B20 RuSi by r2SCAN+rVV10 => average volume per atom 12.9 A^3/atom
tetragonal ZnBe<sub>3</sub>Se<sub>4</sub>(110) surface (I-42m, #121) by r2SCAN => surface formation energy 0.52 J/m²
β-Zr<sub>2</sub>N<sub>2</sub>S by Boltzmann equation in r2SCAN+rVV10 => relative coherence contribution to the lattice thermal conductivity at 300 K (BTE, r2SCAN) 0.61 %, max-to-min anisotropy ratio of the phonon thermal conductivity at 300 K from r²SCAN BTE calculations 1.85, lowest principal lattice thermal conductivity at 300 K from the phonon Boltzmann equation with r2SCAN force constants 13.18 W m⁻¹ K⁻¹, mean ratio of phonon line width to phonon frequency at 300 K (DFT-BTE, r2SCAN) 0.75 %, κ<sub>l</sub>,avg (300 K, phonon BTE, r2SCAN) 20.68 W m⁻¹ K⁻¹
orthorhombic ZnInAsTe (I2<sub>1</sub>2<sub>1</sub>2<sub>1</sub>, #24) by HSE06 => calculated electronic band gap 1.10 eV
monoclinic Bi<sub>3</sub>Se<sub>2</sub>S<sub>2</sub>(40-1) surface (C2/m, #12) by r2SCAN+rVV10 => surface formation energy 0.26 J/m²
cubic Na<sub>2</sub>WO<sub>4</sub>(100) surface (Fd-3m, #227) by r2SCAN => VBM depth below vacuum 6.69 eV
orthorhombic Na<sub>3</sub>VO<sub>4</sub> (Pmn2<sub>1</sub>, #31) by r2SCAN => shear modulus G 17 GPa, tensile modulus 47 GPa
tetragonal Sr<sub>2</sub>OTe (P4/nmm, #129) by HSEsol => calculated electronic band gap 2.70 eV
SrBi3 (Pm-3m), (100) surface by r2SCAN => E<sub>vac</sub> − E<sub>F</sub> 4.08 eV
Rb12Au6O (R-3), (21-31) surface by r2SCAN+rVV10 => E<sub>vac</sub> − E<sub>F</sub> 1.96 eV
tetragonal SrMgCl<sub>4</sub> (I4<sub>1</sub>/a, #88) by r2SCAN+rVV10 => r2SCAN-BTE phonon thermal conductivity at 300 K, maximised over all directions 1.28 W m⁻¹ K⁻¹
cubic ordered Cd<sub>0.25</sub>Zn<sub>0.75</sub>Te (P-43m, #215) by HSE06 => calculated electronic band gap 1.91 eV
Li4NiFe3(PO4)4 (Pm) by r2SCAN+U (remark: without LO-TO splitting) => ω<sub>max</sub>(Γ) 1134 cm⁻¹
rhombohedral ZnCr<sub>3</sub>(SO<sub>4</sub>)<sub>6</sub> (R3, #146) by HSE06 => calculated electronic band gap 1.50 eV
tetragonal Nd<sub>2</sub>NiSb<sub>4</sub> (P-4m2, #115) by r2SCAN => average volume per atom 26.5 A^3/atom
monoclinic Ta<sub>2</sub>Nb<sub>2</sub>C<sub>3</sub>(001) surface (C2/m, #12) by r2SCAN => E<sub>vac</sub> − E<sub>F</sub> 3.43 eV
tetragonal Tc<sub>2</sub>Si (I4/mmm, #139) by isotropic Eliashberg theory in r2SCAN => superconducting T<sub>c</sub> within the isotropic approximation to Eliashberg theory 1.0 K
tetragonal CaCd<sub>2</sub>ZnSe<sub>4</sub> (I-4, #82) by r2SCAN+rVV10 => BTE-calculated LTC along the a axis at 300 K using r2SCAN 2.11 W m⁻¹ K⁻¹, κ<sub>lat</sub>,b (300 K, BTE, r2SCAN) 2.11 W m⁻¹ K⁻¹, c-axis lattice thermal conductivity at 300 K from the Boltzmann transport equation with r2SCAN 1.63 W m⁻¹ K⁻¹, phonon mean free path at 50% cumulative lattice thermal conductivity at 300 K (BTE, r2SCAN) 28.0 nm, lattice contribution to the thermal conductivity at 300 K (directional average, single isotope per element, r2SCAN + BTE) 1.96 W m⁻¹ K⁻¹, four-phonon scattering rate of heat-carrying phonons normalized to their total rate at 300 K (Boltzmann equation, r2SCAN functional) 17.3 %
tetragonal Ta<sub>2</sub>Co (I4/mcm, #140) by r2SCAN with the coupling to phonons => electronic specific heat coefficient γ calculated with r2SCAN 8.08 mJ/(mol K²)
monoclinic CaV<sub>2</sub>O<sub>6</sub>(111) surface (C2/m, #12) by r2SCAN => surface formation energy 0.50 J/m²
tetragonal SrPd<sub>4</sub>P<sub>2</sub> (P4<sub>2</sub>/mnm, #136) by r2SCAN => shear modulus G 43 GPa, tensile modulus 115 GPa
cubic Sc<sub>6</sub>ZrS<sub>8</sub> (Fm-3m, #225) by phonons alone in r2SCAN, at 300 K => electron mean free path λ at 300 K (r2SCAN, with any SOC correction) 2.6 nm, ρ<sub>ph</sub>(300 K) 59.10 uOhm cm
Ag2In2SeS3 (C2) by r2SCAN+rVV10 => average volume per atom 25.0 A^3/atom
monoclinic Cu<sub>2</sub>CdSnSe<sub>3</sub>S (Cm, #8), temperature: 300, mass of: S, mass: 79.0 by Boltzmann equation in r2SCAN, with S's mass set to 79 => mean relative phonon linewidth at 300 K (BTE, r2SCAN, one element's mass changed) 4.33 %, share of κ<sub>lat</sub> due to interband phonon tunnelling at 300 K (r2SCAN, Boltzmann equation, mass substitution on one element) 2.65 %, relative weight of four-phonon processes in the scattering of heat-conducting phonons at 300 K after changing the mass of one atomic species (r2SCAN Boltzmann transport) 16.9 %, mean free path above which phonons carry half of the heat at 300 K (Boltzmann transport equation, r²SCAN, altered mass for one element) 168.3 nm
orthorhombic YNiGe<sub>3</sub> (Cmmm, #65), compare: mixture by LDA against the same mixture relaxed again => LDA energy relative to the mixture of competing phases -36 meV per atom
tetragonal Cs<sub>2</sub>PtI<sub>4</sub> (P4/mmm, #123) by G0W0 with spin-orbit coupling => calculated electronic band gap 3.07 eV
Sr4PtO6 (R-3c) by Boltzmann equation in r2SCAN => relative coherence contribution to the lattice thermal conductivity at 300 K (BTE, r2SCAN) 9.25 %, max-to-min anisotropy ratio of the phonon thermal conductivity at 300 K from r²SCAN BTE calculations 1.22, lowest principal lattice thermal conductivity at 300 K from the phonon Boltzmann equation with r2SCAN force constants 3.44 W m⁻¹ K⁻¹, mean ratio of phonon line width to phonon frequency at 300 K (DFT-BTE, r2SCAN) 1.89 %, average lattice thermal conductivity at 300 K (r2SCAN) 3.69 W m⁻¹ K⁻¹
monoclinic Ba<sub>3</sub>Pt<sub>2</sub>Zn<sub>2</sub>As<sub>4</sub>(11-2) surface (C2/m, #12) by r2SCAN => surface formation energy 0.50 J/m²
monoclinic Y<sub>2</sub>Rh<sub>2</sub>Sn (C2/c, #15) by the Boltzmann equation for a metal (on r2SCAN's electron-phonon coupling, with PBEsol's spin-orbit correction) => electron mean free path λ at 300 K (r2SCAN, with any SOC correction) 2.6 nm, resistivity due to phonon scattering at 300 K, calculated with the r2SCAN functional and any correction for spin-orbit interaction 85.85 uOhm cm, r2SCAN resistivity of a square wire of width 8 nm at 300 K, including any spin-orbit correction 77.7 uOhm cm, Drude momentum relaxation time of electrons at 300 K in r2SCAN, with any spin-orbit coupling correction included 7.0 fs, ρ<sub>max</sub>/ρ<sub>min</sub> over crystal directions 2.47, ρ<sub>ph</sub>(300 K) along the most conductive axis 61.29 uOhm cm
monoclinic Na<sub>2</sub>CuF<sub>4</sub> (P2<sub>1</sub>/c, #14) by r2SCAN+U => B<sub>0</sub> 56 GPa [measured: bulk modulus 46.1 GPa (neutron powder diffraction to 5 GPa)]
Y4CuS3 (Cmmm), (201) surface by r2SCAN => surface formation energy 0.79 J/m²
orthorhombic Y<sub>2</sub>PtGe (Amm2, #38) by r2SCAN => E<sub>f</sub> -1.18 eV atom⁻¹